First-principles data

Ga6SbAs5 (P3m1), ε_biax = +3% in the (11-20) plane by GGA-PBEsol -> calculated band gap 0.00 eV
PbTaO3 (Pm-3m) by optB88-vdW -> incompressibility 194 GPa
NaCu3O2 (R-3m), under 10 GPa by PBEsol+D3(BJ) -> relative permittivity εr (electronic contribution, averaged over directions) 6.618
Ba2ZrTiO6 (Fm-3m), initial space group R3m by MACE-MPA-0+D3(BJ) (machine-learned potential) -> formation enthalpy -3.39 eV per atom
Ba2CaAs2 (Cmc21) by MACE-MPA-0 (machine-learned potential) -> formation enthalpy -1.13 eV per atom
Sb2Te3 (R-3m), ε_biax = +2% in the (0001) plane by r2SCAN+D3(BJ) -> calculated smallest direct gap 0.167 eV
Si (C2/m), at 10 GPa by SCC-DFTB (tight binding) (remark: doubtful) -> calculated band gap 0.00 eV [observed: Si (diamond cubic, Fd-3m) at ambient pressure: band gap = 1.1 eV]
WSSe (P3m1), ε_biax = +1.6% in the (0001) plane by rev-vdW-DF2 -> effective mass of electrons 0.42 m0
antifluorite Na2Se by GGA-PBEsol -> calculated band gap 2.01 eV
Si2CN4 (Aea2), ε_biax = -2% in the (001) plane by GGA-PBE -> a-axis lattice constant 5.417 angstrom, b 13.73 angstrom, lattice constant c 4.916 angstrom, crystallographic density Dx 2.257 g cm⁻³, average nearest-neighbor distance ⟨dNN⟩ 1.491 angstrom, minimum distance from Si to its nearest neighbors 1.682 angstrom [observed: Si2CN4 (Aea2): a = 5.44, b = 13.58, c = 4.81 Å (powder, diffraction, on the paper's own axes)]
GaAl3B2N6 (P3m1) by LDA -> effective mass of electrons 0.55 m0
SnGe (Cm) by PET-OMAD-S (machine-learned potential) -> mean atomic volume 28.6 Å^3/atom
Ge5Si2C3 (R3m), +1.2% shear strain between [0001] and [11-20] by r²SCAN -> N(E) within ~0.2 eV of EF 0.161 states/eV per atom
MAB phase Mo2AlB2 (Cmmm) by GGA-PBEsol -> mean atomic volume 10.9 Å^3/atom
Hf2Zr2N3 (R3m) by GGA-PBEsol -> N(E) within ~0.2 eV of EF 0.632 states/eV per atom
CsCl-type CsBr by GW (G0W0 from PBE) -> calculated smallest direct gap 6.667 eV [observed: band gap = 7.3 eV (CsCl type, mostly low-temperature values)]
SnSi3C4 (Pm) by GGA-PBEsol -> crystallographic density Dx 3.049 g cm⁻³, average nearest-neighbor distance ⟨dNN⟩ 1.811 angstrom, a-axis lattice constant 6.630 angstrom, b 2.763 angstrom, lattice constant c 7.711 angstrom, conventional unit cell angle β 104.6 deg
ZnZrH6 (R-3m), under 5 GPa by PET-OMAD-S (machine-learned potential) -> mean atomic volume 6.3 Å^3/atom
HfZrTi2Ir4Si4 (Pm), +1.5% shear deformation between [100] and [010] by RPBE -> N(E) within ~0.4 eV of EF 0.602 states/eV per atom
NaBiO2 (C2/c), -0.75% uniaxial strain along [001] by HSE06@PBE -> calculated band gap 2.00 eV
MgHfSc2 (Pmm2), under 8 GPa by GGA-PBEsol -> N(E) within ~0.2 eV of EF 1.261 states/eV per atom
Sc3AlN4 (I4/mmm) by PET-MAD-S 1.6 (machine-learned potential) -> minimum optical phonon frequency ω_min at the Γ point (imaginary modes negative) 62.41 cm-1
MnSe2O6 (P21/c), uniaxial strain ε = +3% along [001] by WC -> calculated band gap 1.27 eV
MgHgS2 (P-4m2) by PBEsol+D3(BJ) (remark: without LO-TO splitting) -> ω_max(Γ) 368 cm-1
FeCoPdNi (Pmmm) by r²SCAN -> magnetization M 1.47 Bohr magnetons per atom [observed: Fe0.25Co0.25Ni0.25Pd0.25 (alloy, Fm-3m): saturation moment per atom = 1.478 μB (magnetization isotherm at 50 K)]
ScGaN2 (P3m1) by LDA -> crystallographic density Dx 4.754 g cm⁻³, average nearest-neighbor distance ⟨dNN⟩ 1.967 angstrom, a-axis lattice constant 3.332 angstrom, lattice constant c 5.185 angstrom, mean Sc-site bond distance (CN = 4) 2.043 angstrom
TiGe (P63/mmc) by PET-MAD-S 1.6 (machine-learned potential) -> formation enthalpy -0.46 eV per atom
Sc3InN4 (R-3m) by GGA-PBE -> calculated smallest direct gap 1.197 eV
Na2GeO3 (Cmc21), ε_biax = +3% in the (001) plane by r²SCAN -> mean atomic volume 14.2 Å^3/atom [observed: unstrained Na2GeO3 (Cmc21): volume = 13.78 Å³/atom (diffraction)]
SnSSe, sheet, -1.6% biaxial strain in its plane by PET-MAD-S 1.6 (machine-learned potential) -> minimum optical phonon frequency ω_min at the Γ point (imaginary modes negative) 135.4 cm-1
Bi5Sb3Se12 (Pm), +3.6% shear deformation between [100] and [010] by r2SCAN+D3(BJ) -> elastic strain energy 2.922 meV/atom, stress in shear 0.922 GPa
HfNiSi2 (P4/mmm) by MACE-MPA-0 (machine-learned potential) -> minimum optical phonon frequency ω_min at the Γ point (imaginary modes negative) -27.91 cm-1